At the DFT (r2SCAN) level, Ag2O (space group R-3m) (+1.2% biaxial strain in the (0001) plane) shows a calculated band gap of 0.00 eV. Measurements on unstrained Ag2O (Pn-3m) find a band gap of 1.35 eV (approximate).

At the r2SCAN+D3(BJ)-ATM level, Ir<sub>2</sub>Ti (space group Fd-3m) shows a volume of 15.7 Å³ per atom.

At the optPBE-vdW level, Co2PdPt2 (space group C2/m) shows a density of states within about 0.2 eV of the Fermi level of 1.056 states/eV per atom, a spin polarisation near the Fermi level of -58.78 % and a largest spin moment on one atom of 1.863 μB.

According to DFT-PBEsol, BiHfKO<sub>6</sub>Ti (space group F-43m) has an energy of formation of -2.49 eV per atom.

At the r2SCAN+rVV10 level, S<sub>8</sub>Sn<sub>3</sub>Ta (space group P-3m1) shows a calculated band gap of 0.00 eV.

According to PET-OMat-S (machine-learned potential), Co<sub>2</sub>GeMn (space group Fm-3m) ((001) in-plane biaxial strain of -3%) has a volume of 11.5 Å³ per atom.

According to DFT (r2SCAN), Mn6Bi2P (space group P-62m) (spins ferromagnetic) (remark: doubtful: it relaxed to a cell whose proportions differ from the given one's by over 8%) has an energy of formation of -0.05 eV per atom.

At the DFT (r2SCAN) level, AuCs<sub>4</sub>O<sub>2</sub>RbS (space group P4/mmm) (remark: doubtful) shows a hole mass (harmonic mean over directions) of 1.790 m_e.

At the DFT (r2SCAN) level, Te<sub>3</sub>Y<sub>8</sub> (space group C2/m) ((100) in-plane biaxial strain of -1%) shows a density of states within about 0.4 eV of the Fermi level of 0.935 states/eV per atom, an energy relative to the unstrained cell of 2.054 meV/atom and a mean in-plane stress, positive in tension of -1.133 GPa.

At the hybrid DFT (HSE06) level, paramelaconite (Cu<sub>4</sub>O<sub>3</sub>) (+0.75% uniaxial deformation along [100]) shows a largest spin moment on one atom of 0.725 μB. Experiment gives Cu4O3 (I41/amd) an ordered moment of 0.46 μB (for Cu, on Cu²⁺, the only magnetic site, by neutron diffraction, on a natural single crystal).

At the hybrid DFT (HSE06) level, Pt<sub>3</sub>S<sub>3</sub>Se<sub>2</sub>Te (space group Cm) ((001) in-plane biaxial strain of -1.6%) shows a calculated band gap of 0.00 eV.

According to rev-vdW-DF2, AlGaN<sub>2</sub> (space group P6<sub>3</sub>mc) has a calculated smallest direct gap of 2.393 eV.

At the DFT (r2SCAN) level, AgAl<sub>2</sub>CuNi<sub>2</sub> (space group Amm2) shows an energy of formation of -0.26 eV per atom.

According to DFT (LDA), CoMnNbPt (space group Pmmm) has a density of states within about 0.2 eV of the Fermi level of 0.740 states/eV per atom, a mean Fermi velocity of 3.864 10⁵ m/s, a spin polarisation near the Fermi level of -0.43 %, a shear modulus (Hill average) of 149.2 GPa, a Young's modulus (Hill average) of 377.0 GPa and a largest spin moment on one atom of 1.498 μB.

At the AM05 level, CoCu<sub>2</sub>GaSe<sub>4</sub> (space group Fmm2) (spin spiral, turn angle 120°) shows a net moment of 0.00 μB per atom.

At the r2SCAN+rVV10 level, HfSe<sub>10</sub>Zr (space group Amm2) ((001) in-plane biaxial strain of -1.2%) shows a volume of 25.7 Å³ per atom.